When AgBr (P-3m1, #164) is calculated with HSE06 with spin-orbit coupling, the ΔEg (smallest vertical gap minus band gap, HSE06 with SOC) is 0.00 eV and the HSE06 band gap reduction due to spin-orbit coupling is 0.08 eV.
We ran r²SCAN, from the optical spectrum on Mo3Y2Si4 (P2_1/c, #14) and found that its free-carrier plasma frequency ωp is 1.60 eV.
In experiments on BiSBr (Pnma), the volume is 26.00 Å³/atom (diffraction). When BiSBr (C2/m, #12) is calculated with r²SCAN+rVV10, the mean atomic volume is 28.0 Å3/atom.
When W2LuTbC3 (Cm, #8) is calculated with PBEsol, the PBEsol orientation-averaged coefficient of linear thermal expansion α at 300 K in the full quasiharmonic approximation is 5.3 ppm/°C, the fraction of the positive thermal expansion canceled by negative-Grüneisen modes at 300 K (PBEsol) is 0.0 % and the magnitude of the PBEsol mean coefficient of linear thermal expansion αL at 300 K is 5.2 ppm/°C.
When NaNbSi2O7·3H2O (P1) is calculated with PBE0, the mean atomic volume is 9.8 Å3/atom.
In the lab, NbSrO2N (alloy, I4/mcm) shows a band gap of 1.9 eV (optical absorption edge). We ran r2SCAN on NbSrO2N (P4mm, #99) and found that its theoretical band gap is 2.02 eV.
When Ga2LiAsSe2 (I-4m2, #119) is calculated with the Wannier-Mott model (on r²SCAN's masses and permittivity), the Wannier-Mott exciton radius is 35.7 Å and the exciton binding energy in the hydrogenic Wannier model is 0.029 eV.
When Co2YB2 (I4/mmm, #139) is calculated with PBEsol, the electron-phonon resistivity at 300 K is 11.4 μΩ·cm.